{"compound": "Fe6BGe2", "space_group": "P-62m", "method": "MACE-MPA-0 (machine-learned potential)", "shear modulus (VRH average) [GPa]": 67.99, "VRH-averaged elastic modulus E [GPa]": 178.2, "elastic constant C11 [GPa]": 224.8, "elastic constant C12 [GPa]": 113.9, "elastic constant C13 [GPa]": 128.2, "elastic constant C33 [GPa]": 221.3}
{"compound": "wurtzite MgTe", "method": "DFT (PBEsol)", "V/N [Å³ per atom]": 33.4, "measured": "volume = 33.00 Å³/atom (diffraction)"}
{"compound": "Ni2B", "space_group": "I4/mcm", "system": "+1.2% uniaxial strain along [001]", "method": "rev-vdW-DF2", "calculated band gap [eV]": 0.00, "measured": "unstrained Ni2B (I4/mcm): band gap = 0 eV (metallic, no gap)"}
{"compound": "Hf2TaSe4Te2", "space_group": "P3m1", "system": "+1% uniaxial strain along [1-100]", "method": "r2SCAN+D3(BJ)", "V/N [Å³ per atom]": 26.0}
{"compound": "BaMgS2O8", "space_group": "P-3m1", "method": "r2SCAN meta-GGA", "remark": "doubtful", "hole effective mass mh* harmonically averaged over directions [m_0]": 2.228}
{"compound": "GaB5P6", "space_group": "P31m", "method": "PBEsol+D3", "conduction-band effective mass [m_0]": 0.30}
{"compound": "BaMgAu2Zn", "space_group": "#119", "method": "r2SCAN-L", "V/N [Å³ per atom]": 24.3}
{"compound": "Ti3MoCuNi", "space_group": "I4/mmm", "method": "DFT (PBEsol)", "V/N [Å³ per atom]": 14.2}
{"compound": "Zn2OSe", "space_group": "#122", "method": "r2SCAN meta-GGA", "remark": "without LO-TO splitting", "highest phonon wavenumber at q = 0 (without LO–TO splitting) [cm^-1]": 457}
{"compound": "WNb2", "space_group": "P-1", "system": "on the lattice of WMo2", "method": "DFT (PBEsol)", "calculated band gap [eV]": 0.00}
{"compound": "3R-NbS2", "system": "+1% (0001) biaxial strain", "method": "rVV10", "remark": "without LO-TO splitting", "highest phonon wavenumber at q = 0 (without LO–TO splitting) [cm^-1]": 367, "measured": "unstrained NbS2 (3-layer polytype, R3m): highest zone-centre phonon = 450 cm⁻¹ (Raman spectroscopy)"}
{"compound": "Ba4ZnIn", "space_group": "#123", "system": "cell parameters taken from Sr4ZnIn", "method": "DFT (PBEsol)", "DOS within ~0.2 eV of EF [states/eV per atom]": 0.862, "isotropically averaged Drude plasma energy [eV]": 2.997, "unscreened plasma energy in the basal plane [eV]": 3.534, "intraband plasma frequency ωp (E ∥ c) [eV]": 1.402, "bulk resistivity × MFP, directional mean [10⁻¹⁶ Ω m²]": 23.72, "ab-plane ρ × λ [10⁻¹⁶ Ω m²]": 17.45}
{"compound": "Ti3TaN", "space_group": "#221", "method": "SG4", "remark": "without LO-TO splitting", "highest phonon wavenumber at q = 0 (without LO–TO splitting) [cm^-1]": 602}
{"compound": "chalcopyrite ZnGeAs2", "space_group": "I-42d", "method": "GLLB-SC", "calculated band gap [eV]": 0.42, "measured": "band gap = 1.15 eV"}
{"compound": "LiCd2GaTe4", "space_group": "#121", "system": "3 GPa", "method": "DD-RSH-CAM", "calculated band gap [eV]": 2.61}
{"compound": "Mg2CdHgS2Se2", "space_group": "#25", "system": "-1.5% (010) biaxial strain", "method": "PET-MAD-S 1.6 (machine-learned potential)", "V/N [Å³ per atom]": 25.5}